Q: What does GGA-PBE give for LaBi₂RuO₆ [R3]?
A: The volume is 15 Å³ per atom.

Q: What does PBE+U give for Ag₈VO₆ [P6₃cm]?
A: The volume is 16 Å³ per atom.

Measurements on unstrained AlN (P63mc) find a volume of 10.43 Å³/atom (diffraction).
Q: What does MEAM (force field) give for 2H-aluminum nitride (+0.8% biaxial strain parallel to (101̄0))?
A: The volume is 11 Å³ per atom.

In the lab, Te (P3121) shows a shear modulus of 15.7 GPa (291 K), a Young's modulus of 42.66 GPa, a C11 of 32.6 GPa (at room temperature, on a single crystal), a C12 of 9 GPa (single crystal, 293 K, ultrasonic), a C13 of 24.9 GPa (single crystal) and a C33 of 72.2 GPa (trigonal, single crystal).
Q: What does PBE+D3 give for trigonal Te [P3121]?
A: The shear modulus (Hill average) is 20.71 GPa, the Young's modulus (Hill average) is 50.79 GPa, the elastic constant C11 is 47.14 GPa, the elastic constant C12 is 11.38 GPa, the elastic constant C13 is 26.06 GPa and the elastic constant C33 is 73.43 GPa.

Task: estimate the EAM (force field) result for FePtNi₂ [P6̄m2] (uniaxially strained by -1.2% along [11̄00]).
Answer: energy relative to the unstrained cell 0.591 meV/atom and uniaxial stress, positive in tension -1.283 GPa

Task: estimate the GGA-PBE result for ordered In₀.₅Al₀.₅BN₂ [R3m].
Answer: calculated smallest direct gap 0.779 eV

Task: estimate the r²SCAN result for Al₃As₂Sb [Cm].
Answer: energy of formation -0.5 eV per atom

Q: What does r²SCAN give for Ba2CuSe3 [P-6] (at 1.5 GPa) (remark: doubtful: the average over energy may be far from the value at the Fermi level itself, and can even change the other way)?
A: The density of states within about 0.2 eV of the Fermi level is 0.990 states/eV per atom.

Q: What does PET-MAD-S 1.6 (machine-learned potential) give for D023 HfAl3 [I4/mmm] (+2.25% biaxial strain in the (100) plane)?
A: The energy relative to the unstrained cell is 10.55 meV/atom and the mean in-plane stress, positive in tension is 4.419 GPa.

Task: estimate the GGA-PBE result for ordered Hf₀.₅Ti₀.₅Si₀.₇₅Ge₀.₂₅ [Pm] (shear strain of +5.4% between the [001] and [010] directions).
Answer: density of states within about 0.2 eV of the Fermi level 0.293 states/eV per atom, energy relative to the unstrained cell 20.81 meV/atom and shear stress 7.497 GPa

Q: What does PBE+D3(BJ) give for B2 LiMg [Pm3̄m]?
A: The bulk modulus is 30 GPa.

Q: What does PET-MAD-S 1.6 (machine-learned potential) give for Hf₂Rh [I4/mcm]?
A: The volume is 19 Å³ per atom.